DFT results

r²SCAN run on CaSc2Si2 (P21/c) finished: mean atomic volume = 21.8 Å^3/atom
r²SCAN run on LaSmSiO5 (P212121, no. 19) finished: D_calc = 5.84 g/cm³, ΔE vs. competing phases = 81 meV/atom; vs expt.: LaSmSiO5 (P21/c): density 6.1 g/cm³ (solid solution)
HSE06 run on CuMgNi2O4 (I4/mcm, no. 140) finished: mean altermagnetic spin-splitting energy calculated with the HSE06 hybrid functional = 0.334 eV
r2SCAN+rVV10 run on Cr2Mn (P-3m1, no. 164), (0001) surface plane finished: surface energy σ = 2.26 J/m2
r²SCAN run on K6Be4O(CO3)6 (R-3, no. 148) finished: K0 = 31 GPa
r²SCAN run on Nb2V5Cu3 (P21/m, no. 11) finished: maximum local moment m_max = 1.08 Bohr magnetons, magnetic polarization J = 0.00 T, magnitude of the spin polarization at the Fermi level = 0.00 %
r2SCAN+U run on CuCd2O3 (Immm) finished: D_calc = 7.73 g/cm³
r2SCAN+rVV10 run on Be2TeSe (Pmm2) finished: D_calc = 4.74 g/cm³, ΔE vs. competing phases = 36 meV/atom, E_coh per atom = 3.91 eV per atom
r2SCAN+U run on iron(IV) fluoride (Fdd2, no. 43) finished: G = 19 GPa, E-modulus = 48 GPa
r²SCAN run on Li4Fe4CoAs5 (P4/n, no. 85) (remark: the magnetic order is undecided) finished: total magnetic moment per atom = 0.00 μB/atom
r²SCAN run on chromium monosulfide (Cmcm, no. 63) finished: G = 36 GPa, E-modulus = 90 GPa
PBEsol run on YFeSi2 (Cmcm, no. 63) finished: mean atomic volume = 15.9 Å^3/atom
HSE06 run on orthorhombic iron ditelluride finished: calculated band gap = 1.09 eV; vs expt.: band gap 0.35 eV (electrical transport)
HSE06 run on Gd2UO6 (P-3m1) finished: calculated band gap = 3.22 eV
r2SCAN+rVV10 run on TaPtTe3 (C2/m, no. 12) finished: formation energy from the elements = -0.29 eV per atom
r2SCAN+U run on Ni2Al2O5 (Pmma) finished: D_calc = 4.93 g/cm³, ΔE vs. competing phases = 21 meV/atom
r2SCAN+rVV10 run on SbSe3 (I4/mmm, no. 139) finished: total magnetic moment per atom = 0.00 μB/atom
r²SCAN run on ZrFe5Ge (P4/nmm, no. 129) finished: formation energy from the elements = -0.21 eV per atom
r²SCAN run on Zn3GaN3 (P21/m, no. 11) finished: calculated band gap = 0.46 eV
r2SCAN+U run on CuMn(CO3)2 (C2/m) finished: total magnetic moment per atom = 0.40 μB/atom
r2SCAN+rVV10 run on Mg4SnO5 (C2, no. 5) finished: formation energy from the elements = -2.58 eV per atom
r²SCAN run on Bi3ScO6 (R-3, no. 148) finished: G = 36 GPa, E-modulus = 92 GPa
r²SCAN run on HfBe2B10 (Cmce, no. 64) finished: calculated band gap = 0.00 eV
r2SCAN+rVV10 run on ScCoBi7 (R3m, no. 160) finished: total magnetic moment per atom = 0.09 μB/atom